Calculated properties

tetragonal LaAlGe (I4$_1$md) by revPBE+D3(BJ) → volume per atom 22.5 Å³/atom; vs lab value: volume 23.23 Å³/atom (diffraction)
half-Heusler TiCoSb (F-43m), at 8 GPa by GGA-PBEsol → volume per atom 15.7 Å³/atom
RbLuTe2 (R-3m) by GGA-PBEsol → volume per atom 34.9 Å³/atom
cubic GaP, -2% biaxial strain parallel to (111) by MACE-MPA-0 (machine-learned potential) → volume per atom 20.3 Å³/atom; vs lab value: unstrained GaP (F-43m): volume 20.24 Å³/atom (diffraction)